First-principles data

| Crystal | Symmetry | Case | Theory | Remark | Computed band gap [eV] | experimental value |
|---|---|---|---|---|---|---|
| SnSi₅Ge₆ | P3m1 | - | PBE0 | - | 0.8 | - |
| Pb2ZrTiO6 | P4/mmm | at 10 GPa | HSE06 | - | 3.3 | - |
| NaBiSSe | I4₁md | -1.5% biaxial strain in the (110) plane | HSE06@PBE | doubtful: the k-points may have missed a band edge, or a crossing of bands | 1.0 | - |
| Si6CGe5 | P3m1 | +3% biaxial strain in the (0001) plane, other dimensions held | PBE | - | 0.0 | - |
| ordered W₀.₅Mo₀.₅Se₂ | P-6m2 | +1.6% biaxial strain in the (0001) plane | vdW-DF | - | 0.8 | W0.5Mo0.5Se2 (monolayer, P63/mmc): optical gap 1.65 eV (monolayer, 12 K, photoluminescence) |
| Ti4CN3 | Cmmm | +2% biaxial strain in the (001) plane, other dimensions held | r²SCAN | - | 0.0 | - |
| ordered ZnS₀.₂Te₀.₈ | R3m | +2.4% biaxial strain in the (0001) plane, other dimensions held | PBEsol | - | 0.5 | - |
| SnSiWO₆ | R3 | - | rev-vdW-DF2 | - | 1.3 | - |
| Sc₂AlGaSiO₈ | Cm | +2% biaxial strain in the (010) plane, other dimensions held | PBEsol | - | 3.4 | - |
| ordered Sn₀.₅Ge₀.₅Se₀.₅Te₀.₅ | - | 2D form, +3% uniaxial strain along a shortest lattice vector | GLLB-SC | - | 1.3 | - |
| ordered YTa₀.₅Nb₀.₅O₄ | C2 | - | r²SCAN | - | 4.1 | - |
| ordered Bi₂Te₁.₅S₀.₅Se | Pm | -1% uniaxial strain along [001] | HSE06@PBE | - | 0.9 | - |
| ordered Cd₀.₅Zn₀.₅Te | P3m1 | - | HSE06@PBE | - | 1.6 | - |
| CsI | Fm-3m | - | GW (G0W0 from PBE) | - | 6.0 | CsI (Pm-3m): band gap 6.2 eV |
| ordered Cd₀.₂₅Hg₀.₂₅Zn₀.₅S | P3m1 | +2% biaxial strain in the (10-10) plane | HSE06@PBE | - | 1.6 | - |
| Ta-W-Mo compound TaW₆Mo | R-3m | +4.5% shear strain between [0001] and [1-100] | rev-vdW-DF2 | - | 0.0 | - |
| vanadium telluride VTe₂ | Pa-3 | - | PBEsol | - | 0.0 | - |
| copper chromium oxide CuCrO₂ | C2/m | +1% biaxial strain in the (001) plane | HSE06 | - | 3.2 | unstrained CuCrO2 (R-3m): band gap 3.2 eV |
| ordered ScGa₀.₅Al₀.₅O₃ | P-6m2 | - | HSE06 | - | 5.2 | - |
| KLaZrTiO₆ | I-4 | +3% biaxial strain in the (001) plane | HSE03 | - | 3.6 | - |
| zirconium tantalum niobium nitride ZrTaNb₄N₆ | P3m1 | - | PBE | - | 0.0 | - |
| lanthanum rhenium oxide La₃ReO₈ | Cmcm | - | PBEsol | - | 1.8 | - |
| Sn₃PbS₂Se₂ | - | 2D form, -1.5% biaxial strain in its plane | PBEsol | - | 0.9 | - |
| cobalt nickel silicide CoNi₃Si₂ | Pmc2₁ | +1.5% shear strain between [100] and [010] | SCAN | - | 0.0 | - |
| CuTe₂Br | - | 2D form | HSE06 | - | 1.9 | - |
| CsBSe₃ | P2₁/c | - | PBEsol | - | 1.6 | - |
| ordered WS₀.₅Se₁.₅ | - | 2D form, +0.5% biaxial strain in its plane | SCAN | - | 0.0 | - |
| ordered Si₀.₅Ge₀.₅O₂ | F-43m | - | PBE0 | - | 6.9 | - |
| gold tungsten sulfide Au₂WS₄ | P222 | - | rev-vdW-DF2 | - | 0.4 | - |
| rubidium lithium magnesium fluoride RbLiMgF₄ | P4/mmm | at 2 GPa | HSE06@PBE | - | 7.9 | - |
| ordered Ge₀.₂₅Si₀.₇₅ | P3m1 | +3% biaxial strain in the (0001) plane, other dimensions held | HSE06@PBE | - | 0.7 | - |
| MgPbAl4O8 | F-43m | - | r²SCAN | - | 2.7 | - |